Computed values

m-HfO2, (001) face, d_slab = 5.2 Å / PBE / ionization energy 7.06 eV
antifluorite PtK2Br6, (111) face, d_slab = 17.3 Å / SCAN / ionization energy 6.52 eV
beta-MgCl2 (P-3m1), sheet, 2 layers / LDA / ionization energy 8.33 eV
MoWS2Se2 (Cm), 2D sheet, layer number N = 1 / HSE06@PBE / ionization energy 5.60 eV
Si2CGe (P3m1), (11-20) face, d_slab = 3.5 Å / PBEsol+D3(BJ) / ionization energy 4.56 eV
GaIn2NAs2 (Imm2), (100) face, d_slab = 5.9 Å / PBE / ionization energy 4.87 eV
InGaAlAs3 (P3m1), (11-20) surface, 10.3 Å film / PBEsol / ionization energy 5.06 eV
Ta2O5 (Cmmm), (010) face, d_slab = 13.0 Å / LDA / ionization energy 5.91 eV
ordered Sb2Se2.5S0.5, 2D sheet / r2SCAN / ionization energy 5.85 eV
LiAgF2 (Pmn21), (100) surface, 9.4 Å film / PBEsol / ionization energy 5.96 eV
AlInS3 (P63/mmc), (10-10) face, d_slab = 6.8 Å / LDA / ionization energy 6.06 eV
corundum-type Rh2O3, (0001) face, d_slab = 14.0 Å / PBE / ionization energy 4.95 eV
hexagonal diamond Sn, (10-10) face, film thickness: 4.0 Å, termination: H / r2SCAN / ionization energy 5.00 eV
PdPtS2 (P2/m), (100) surface, 9.2 Å film / PBEsol / ionization energy 5.45 eV
Cd2MgTe3 (P3m1), (11-20) face, d_slab = 9.3 Å / r2SCAN / ionization energy 5.76 eV
rutile TiO2 (P42/mnm), (100) face, d_slab = 9.3 Å / WC / ionization energy 7.57 eV; vs experiment: TiO2 (P42/mnm): ionisation energy 8.2 eV ((110) face)
InGa2PSb2 (Imm2), (010) surface, 8.6 Å film / LAK / ionization energy 4.56 eV
cubic Li2S, (110) face, d_slab = 10.1 Å / HSE06 / ionization energy 6.16 eV
ordered GaS0.5Se0.5, 2D sheet / r2SCAN (remark: doubtful) / ionization energy 6.35 eV
karrooite (Ti2MgO5) (Cmcm), (001) face, d_slab = 15.2 Å / WC / ionization energy 6.17 eV
PbSb2O6-type SrSb2O6 (P-31m), (10-11) face, d_slab = 3.5 Å / HSE06@PBE / ionization energy 7.80 eV
GaPSe4 (I-4), (100) face, d_slab = 12.0 Å / SCAN / ionization energy 6.13 eV
HfZrO4, (010) film, about 10 Å thick (on the ordered crystal's own axes) / PBEsol / ionization energy 7.10 eV
CdI2-type HfSe2, 2D sheet, 2-layer / PBE / ionization energy 5.72 eV